DFT results

YCuSTe (R-3m) / HSE12 / volume 24 Å³/atom
CaZnGa3 (I-4m2) / BEEF-vdW / volume 20 Å³/atom
Sc3NiGa3Ge2 (P-62m) / LAK (remark: doubtful: the cell isn't fully relaxed) / volume 17 Å³/atom
In2Ge2ScGaTe6 (C2) / LDA / volume 27 Å³/atom
SrCaAuAs (F-43m) / HSE06 / volume 26 Å³/atom
D0a MoNi3 / LDA / volume 11 Å³/atom [experiment: volume = 11.90 Å³/atom (diffraction)]
Ba2AuCu2 (R-3m) / SOGGA / volume 31 Å³/atom
SnSO (P21212) / SCAN+rVV10 / volume 19 Å³/atom